DFT results

Crystal, Symmetry, Case, lab value, Functional, Result
ThGa2, P6/mmm, ε_biax = -1.5% in the (0001) plane, "unstrained ThGa2 (P6/mmm): a = 4.249, c = 4.253 Å (diffraction)", DFT (PBEsol), cell length a 4.157 Å; cell parameter along the c axis 4.257 Å; D_calc 9.685 g cm⁻³; mean nearest-neighbor separation 2.669 Å; shortest Ga–neighbor distance in the first coordination shell 2.400 Å; longest Ga–neighbour distance in the first coordination sphere 2.400 Å
TaW2MoN4, P-3m1, ε_biax = -1.6% in the (0001) plane, -, r2SCAN meta-GGA, cell length a 2.813 Å; cell parameter along the c axis 11.69 Å; D_calc 14.52 g cm⁻³; mean nearest-neighbor separation 2.178 Å; shortest N–neighbor distance in the first coordination shell 2.164 Å; longest N–neighbour distance in the first coordination sphere 2.204 Å
ordered In0.75Ga0.25P0.75As0.25, Pmm2, ε_biax = +1.2% in the (001) plane, -, DFT (PBEsol), cell length a 4.153 Å; b-axis length 8.338 Å; cell parameter along the c axis 5.735 Å; D_calc 4.866 g cm⁻³; mean nearest-neighbor separation 2.480 Å; shortest In–neighbor distance in the first coordination shell 2.542 Å
ordered Hf0.5Ti0.5Si1.5Ge0.5, Cm, -, -, r2SCAN meta-GGA, cell length a 7.239 Å; b-axis length 7.251 Å; cell parameter along the c axis 7.369 Å; D_calc 6.790 g cm⁻³; mean nearest-neighbor separation 2.539 Å; conventional unit cell angle β 104.2 deg
Ba2SrTi3O9, Pmm2, uniaxial strain ε = +2% along [010], -, DFT (PBE), cell length a 3.950 Å; b-axis length 12.13 Å; cell parameter along the c axis 4.085 Å; D_calc 5.514 g cm⁻³; mean nearest-neighbor separation 2.083 Å; shortest Ba–neighbor distance in the first coordination shell 2.787 Å
ordered W0.5Mo0.5STe, Pm, -, -, PBE+D3(BJ), cell length a 6.075 Å; b-axis length 3.245 Å; cell parameter along the c axis 13.33 Å; D_calc 7.574 g cm⁻³; mean nearest-neighbor separation 2.522 Å; conventional unit cell angle β 91.67 deg
ceria (cerium dioxide), Fm-3m, ε_biax = +2% in the (111) plane, "unstrained CeO2 (cerianite, Fm-3m): a = 5.411 Å; unstrained CeO2 (fluorite, Fm-3m): density 7.215 g/cm³ (crystal density)", DFT (PBEsol), cell length a 5.432 Å; D_calc 7.140 g cm⁻³; mean nearest-neighbor separation 2.294 Å; shortest Ce–neighbor distance in the first coordination shell 2.294 Å; longest Ce–neighbour distance in the first coordination sphere 2.371 Å; ε⊥ (normal to the (111) plane) -2.149 %
Yb2Ti2O7, Fd-3m, -, "a = 10.02 Å (cubic pyrochlore, 250 K, neutron powder diffraction), density 7310 kg/m³", r2SCAN meta-GGA, cell length a 9.986 Å; D_calc 7.389 g cm⁻³; mean nearest-neighbor separation 2.008 Å
Cr2As, P4/nmm, -, "a = 3.61, c = 6.33 Å (tetragonal), density 7.04 g/cm³ (tetragonal, 298 K)", DFT-LDA, cell length a 3.458 Å; cell parameter along the c axis 6.191 Å; D_calc 8.026 g cm⁻³; mean nearest-neighbor separation 2.405 Å; shortest Cr–neighbor distance in the first coordination shell 2.385 Å; longest Cr–neighbour distance in the first coordination sphere 2.664 Å
barium monosilicide (BaSi), Cmcm, -, "a = 5.028, b = 11.929, c = 4.131 Å (diffraction, on the paper's own axes), density 4.433 g/cm³ (X-ray)", DFT (PBEsol), cell length a 4.980 Å; b-axis length 11.96 Å; cell parameter along the c axis 4.089 Å; D_calc 4.509 g cm⁻³; mean nearest-neighbor separation 2.921 Å; shortest Ba–neighbor distance in the first coordination shell 3.372 Å
ZrPtS4, C2/m, uniaxial strain ε = +0.8% along [001], -, rVV10, cell length a 12.84 Å; b-axis length 3.651 Å; cell parameter along the c axis 6.077 Å; D_calc 5.340 g cm⁻³; mean nearest-neighbor separation 2.488 Å; shortest Zr–neighbor distance in the first coordination shell 2.576 Å
KFe2As2, I4/mmm, -, "a = 3.841, c = 13.837 Å (ThCr2Si2-type tetragonal (122-type), powder)", DFT (PBE), cell length a 3.732 Å; cell parameter along the c axis 14.32 Å; D_calc 5.007 g cm⁻³; mean nearest-neighbor separation 2.562 Å
ordered Ta0.375Nb0.625N, P3m1, -, -, r2SCAN meta-GGA, cell length a 2.948 Å; cell parameter along the c axis 23.05 Å; D_calc 10.71 g cm⁻³; mean nearest-neighbor separation 2.227 Å
In3Cu5O4, C2, -2% biaxial strain in the (001) plane, -, r2SCAN meta-GGA, cell length a 6.007 Å; b-axis length 7.202 Å; cell parameter along the c axis 9.126 Å; D_calc 6.142 g cm⁻³; mean nearest-neighbor separation 1.949 Å; shortest O–neighbor distance in the first coordination shell 1.810 Å
Sn3SiO8, Cmmm, +2% uniaxial strain along [001], -, DFT (PBE), cell length a 6.551 Å; b-axis length 6.587 Å; cell parameter along the c axis 6.354 Å; D_calc 6.204 g cm⁻³; mean nearest-neighbor separation 1.932 Å; shortest O–neighbor distance in the first coordination shell 1.844 Å
CoNiB, Ima2, -, -, DFT (PBEsol), cell length a 4.157 Å; b-axis length 4.916 Å; cell parameter along the c axis 4.921 Å; D_calc 8.482 g cm⁻³; mean nearest-neighbor separation 2.092 Å
ordered Ba0.5Sr0.5Hf0.5Ti0.5O3, Pmmm, uniaxial strain ε = +0.75% along [001], -, DFT (PBE), cell length a 4.103 Å; b-axis length 5.752 Å; cell parameter along the c axis 5.810 Å; D_calc 6.628 g cm⁻³; mean nearest-neighbor separation 2.184 Å; shortest Ti–neighbor distance in the first coordination shell 1.987 Å
ordered Zr0.5Ti0.5Si0.5Ge0.5, Pm, at 12 gigapascals, -, DFT-LDA, cell length a 5.045 Å; b-axis length 3.627 Å; cell parameter along the c axis 6.577 Å; D_calc 6.619 g cm⁻³; mean nearest-neighbor separation 2.494 Å; shortest Si–neighbor distance in the first coordination shell 2.410 Å
FeAsS, P21/c, -, "a = 5.761, b = 5.684, c = 5.767 Å (single crystal, 298 K, single-crystal X-ray diffraction, on the paper's own axes), density 6.1 g/cm³ (arsenopyrite, specific gravity)", DFT-LDA, cell length a 5.630 Å; b-axis length 5.560 Å; cell parameter along the c axis 5.654 Å; D_calc 6.604 g cm⁻³; mean nearest-neighbor separation 2.211 Å; conventional unit cell angle β 112.3 deg
BaAu4Bi2, R-3m, ε_biax = +1% in the (0001) plane, -, DFT (PBE), cell length a 4.980 Å; cell parameter along the c axis 27.70 Å; D_calc 11.25 g cm⁻³; mean nearest-neighbor separation 2.989 Å; shortest Bi–neighbor distance in the first coordination shell 2.874 Å; longest Bi–neighbour distance in the first coordination sphere 3.029 Å
B2NP, R3m, +1.5% biaxial strain in the (0001) plane, -, DFT (PBE), cell length a 2.958 Å; cell parameter along the c axis 14.42 Å; D_calc 3.037 g cm⁻³; mean nearest-neighbor separation 1.705 Å; shortest P–neighbor distance in the first coordination shell 1.871 Å; longest P–neighbour distance in the first coordination sphere 1.960 Å
TiNbAlC, P-3m1, uniaxial strain ε = -4.5% along [0001], -, r2SCAN meta-GGA, cell length a 3.111 Å; cell parameter along the c axis 26.50 Å; D_calc 5.377 g cm⁻³; mean nearest-neighbor separation 2.301 Å; shortest C–neighbor distance in the first coordination shell 2.104 Å; longest C–neighbour distance in the first coordination sphere 2.191 Å
Ga5AlN6, Cm, ε_biax = +1.5% in the (100) plane, -, DFT (PBE), cell length a 16.50 Å; b-axis length 3.251 Å; cell parameter along the c axis 5.289 Å; D_calc 5.381 g cm⁻³; mean nearest-neighbor separation 1.954 Å; shortest Al–neighbor distance in the first coordination shell 1.909 Å
TaNbCN, Cm, -, -, DFT (PBEsol), cell length a 15.65 Å; b-axis length 3.019 Å; cell parameter along the c axis 5.426 Å; D_calc 11.66 g cm⁻³; mean nearest-neighbor separation 2.190 Å; conventional unit cell angle β 90.00 deg
Cs2SnGeBr6, P4/mmm, -, -, DFT (PBEsol), cell length a 5.631 Å; cell parameter along the c axis 22.42 Å; D_calc 4.375 g cm⁻³; mean nearest-neighbor separation 3.011 Å
Ag11CuSn4, Amm2, -, -, DFT (PBE), cell length a 4.799 Å; b-axis length 12.03 Å; cell parameter along the c axis 10.55 Å; D_calc 9.397 g cm⁻³; mean nearest-neighbor separation 2.946 Å; shortest Sn–neighbor distance in the first coordination shell 2.946 Å
Co2NiCu, I4/mmm, -, -, DFT (PBE), cell length a 3.482 Å; cell parameter along the c axis 7.366 Å; D_calc 8.927 g cm⁻³; mean nearest-neighbor separation 2.462 Å
Co2ZnSn, P4/mmm, spins ferromagnetic, -, DFT (PBEsol), cell length a 3.025 Å; cell parameter along the c axis 5.669 Å; D_calc 9.665 g cm⁻³; mean nearest-neighbor separation 2.550 Å
covellite CuS, P63/mmc, at 2.5 GPa, "CuS (P63/mmc) at ambient pressure: a = 3.8 Å; CuS (covellite, P63/mmc) at ambient pressure: density 4.671 g/cm³ (synthetic material, specific gravity)", DFT (PBEsol), cell length a 3.715 Å; cell parameter along the c axis 16.03 Å; D_calc 4.972 g cm⁻³; mean nearest-neighbor separation 2.160 Å; average distance from the S site to its first coordination shell 2.206 Å
YMg3Si2, P6/mmm, -, -, DFT (PBEsol), cell length a 5.713 Å; cell parameter along the c axis 4.282 Å; D_calc 2.991 g cm⁻³; mean nearest-neighbor separation 2.802 Å; shortest Mg–neighbor distance in the first coordination shell 2.703 Å; longest Mg–neighbour distance in the first coordination sphere 2.856 Å
MnFe2Al, R-3m, -, -, DFT-LDA, cell length a 3.924 Å; cell parameter along the c axis 9.575 Å; D_calc 7.552 g cm⁻³; mean nearest-neighbor separation 2.393 Å; shortest Fe–neighbor distance in the first coordination shell 2.392 Å; longest Fe–neighbour distance in the first coordination sphere 2.403 Å
TiTaNb2N4, P4/mmm, at 1.5 gigapascals, -, DFT (PBEsol), cell length a 3.069 Å; cell parameter along the c axis 8.637 Å; D_calc 9.610 g cm⁻³; mean nearest-neighbor separation 2.131 Å; shortest N–neighbor distance in the first coordination shell 2.110 Å; longest N–neighbour distance in the first coordination sphere 2.209 Å